Q: What does PET-OMat-S (machine-learned potential) give for Ni<sub>3</sub>Sn<sub>4</sub> [No. 164]?
A: The volume is 19.4 Å³ per atom.
In the lab, Ni3Sn4 (C2/m) shows a volume of 17.86 Å³/atom (diffraction).

Q: What does rev-vdW-DF2 give for HfZrI4Cl2 [C2] (-2% biaxial strain in the (001) plane)?
A: The volume is 33.2 Å³ per atom.

Q: What does non-SCC DFTB (tight binding) give for SiO<sub>2</sub> (silicon(IV) oxide) [No. 14] (-2.25% (100) biaxial strain)?
A: The volume is 14.7 Å³ per atom.
In experiments on unstrained SiO2 (P3121), the volume is 12.58 Å³/atom (diffraction).

Task: estimate the MACE-MPA-0 (machine-learned potential) result for Rb<sub>2</sub>Al<sub>2</sub>PbSn [No. 99].
Answer: volume 33.7 Å³ per atom

Q: What does r2SCAN+rVV10 give for Sr<sub>2</sub>Co<sub>2</sub>In [No. 71] (spin polarisation off)?
A: The volume is 22.8 Å³ per atom.

Q: What does r2SCAN+D3(BJ) give for InSbSe<sub>2</sub>Te [No. 156]?
A: The volume is 28.1 Å³ per atom.

Q: What does r²SCAN give for SiGe<sub>2</sub> [No. 20]?
A: The volume is 19.9 Å³ per atom.

Task: estimate the rev-vdW-DF2 result for In2S2Se [R-3m].
Answer: volume 23.5 Å³ per atom

Q: What does r²SCAN give for PtCu6In [P-6m2] (at 2.5 GPa)?
A: The volume is 12.9 Å³ per atom.

Task: estimate the PBEsol result for Fe<sub>4</sub>Ni<sub>5</sub> [No. 87] (10 GPa).
Answer: volume 10.4 Å³ per atom

Task: estimate the PBEsol result for OsRuFe<sub>2</sub>P<sub>4</sub> [No. 6].
Answer: volume 12.1 Å³ per atom

Q: What does r²SCAN give for Y<sub>2</sub>GaAl<sub>4</sub>Si [No. 38] (+1.5% (001) biaxial strain)?
A: The volume is 19.3 Å³ per atom.

Q: What does SOGGA give for Hg2Zn3Se4Te [R3m]?
A: The volume is 25.8 Å³ per atom.

Q: What does r2SCAN+D3(BJ)-ATM give for In3Al2Ga2N2As5 [Cm]?
A: The volume is 20.7 Å³ per atom.

Task: estimate the PET-OMAD-S+D3(BJ) (machine-learned potential) result for C<sub>38</sub>H<sub>40</sub>Cl<sub>6</sub>N<sub>6</sub>O<sub>2</sub>S<sub>2</sub> [No. 2].
Answer: volume 10.3 Å³ per atom
Measurements on C38H40Cl6N6O2S2 (P-1) find a volume of 11.05 Å³/atom (173 K, diffraction).

Q: What does r²SCAN give for CaFePdGe<sub>2</sub> [No. 119] (remark: not the ground state)?
A: The volume is 18.2 Å³ per atom.

Q: What does PBEsol give for AlBPSb [No. 6] (-2% (001) biaxial strain)?
A: The volume is 18.6 Å³ per atom.

Task: estimate the PET-OMat-S+D3(BJ) (machine-learned potential) result for As2SSe2 [R-3m] (+2.4% uniaxial strain along [11-20]).
Answer: volume 21.9 Å³ per atom

Q: What does N12 give for Cd<sub>2</sub>Hg<sub>2</sub>ZnSe<sub>5</sub> [No. 119]?
A: The volume is 27.6 Å³ per atom.

Task: estimate the r2SCAN+D3(BJ) result for C<sub>28</sub>H<sub>16</sub>N<sub>2</sub> [No. 15] (3 GPa).
Answer: volume 8.6 Å³ per atom
In experiments on C28H16N2 (C2/c) at ambient pressure, the volume is 10.38 Å³/atom (190 K, diffraction).

Task: estimate the r2SCAN-L result for ordered Sb<sub>2</sub>Se<sub>0.5</sub>Te<sub>2.5</sub> [No. 44] (4.5 GPa).
Answer: volume 28.7 Å³ per atom

Task: estimate the PBEsol result for Ga<sub>4</sub>As<sub>3</sub>Bi [No. 38] (Imm2 configuration).
Answer: volume 25.1 Å³ per atom

Q: What does SOGGA11 give for YbFe2O4 [R-3m]?
A: The volume is 12.3 Å³ per atom.
Measurements on it find a volume of 12.33 Å³/atom (diffraction).

Q: What does r2SCAN+rVV10 give for HfSn2PtS8 [P3m1] (+3.6% biaxial strain in the (0001) plane)?
A: The volume is 22.8 Å³ per atom.